[DFT (PBEsol)] Ni3Pd4 (#166), spin-paired calculation: volume = 13 Å³/atom
[MACE-MPA-0+D3(BJ) (machine-learned potential)] MoW3S2Se6 (#6): volume = 20 Å³/atom
[DFT (PBE)] WC-type NbN, -1% isotropic strain within the (0001) plane: volume = 11 Å³/atom; vs expt.: unstrained NbN (P-6m2): volume = 10.44 Å³/atom (diffraction)
[DFT (PBEsol)] YSc5N6 (Pmmm), -2% biaxial strain in the (001) plane: volume = 11 Å³/atom
[PET-OMat-S (machine-learned potential)] Fe3Co3Ga2C (P4mm), -1% biaxial strain in the (001) plane: volume = 11 Å³/atom
[PBE+D3] Hg5S3SeTe (R3m), -3% biaxial strain in the (0001) plane: volume = 27 Å³/atom
[PBE+D3(BJ)] Au2FI (#38): volume = 21 Å³/atom
[DFT (PBE)] kesterite-type SnZnCu2S4, -0.75% [001] uniaxial strain: volume = 21 Å³/atom; vs expt.: unstrained SnZnCu2S4 (I-4): volume = 20.02 Å³/atom (293 K, diffraction)
[PET-MAD-S 1.6 (machine-learned potential)] SnGe2Si (#8), Cm configuration, 62% heteroatomic pairs: volume = 25 Å³/atom
[PET-OMAD-S+D3(BJ) (machine-learned potential)] HfGeTe4 (#36), -0.75% isotropic strain within the (010) plane: volume = 26 Å³/atom; vs expt.: unstrained HfGeTe4 (Cmc21): volume = 29.03 Å³/atom (290 K, diffraction)
[GFN1-xTB (tight binding)] AlGa2PAs2 (#156), -1% isotropic strain within the (0001) plane: volume = 22 Å³/atom
[DFT (r2SCAN)] Co4B3 (C2/c): volume = 8 Å³/atom
[DFT (PBE)] Nb2ZrHfS8 (#10): volume = 19 Å³/atom
[DFT (PBEsol)] CdBaF2Cl2 (#166): volume = 24 Å³/atom
[PET-MAD-S 1.6+D3(BJ) (machine-learned potential)] Cd2SSe (P-4m2): volume = 27 Å³/atom
[DFT (PBEsol)] NbTaC (#164): volume = 14 Å³/atom
[PET-OMAD-S+D3(BJ) (machine-learned potential)] RuZrN2 (#166), -1% isotropic strain within the (0001) plane: volume = 10 Å³/atom
[PET-OMAD-S (machine-learned potential)] C5Si7 (#156), at 6 gigapascals: volume = 11 Å³/atom
[PET-OMat-S (machine-learned potential)] orthorhombic perovskite TaNaO3 (#62), +1% [001] uniaxial strain: volume = 12 Å³/atom; vs expt.: unstrained TaNaO3 (Pnma): volume = 11.74 Å³/atom (diffraction)
[GFN1-xTB (tight binding)] Bi2Se (#141), +0.5% [001] uniaxial strain: volume = 30 Å³/atom
[CHGNet 0.3.0+D3(BJ) (machine-learned potential)] Mg3SeTe2 (P3m1), -0.5% biaxial strain in the (0001) plane: volume = 30 Å³/atom
[r²SCAN+rVV10] bcc Ir: volume = 15 Å³/atom; vs expt.: Ir (Fm-3m): volume = 14.15 Å³/atom (diffraction)
[EAM (force field)] PdNi3 (#25): volume = 12 Å³/atom
[DFT (PBEsol)] TiHfN2 (#123), +0.8% [110] uniaxial strain: volume = 11 Å³/atom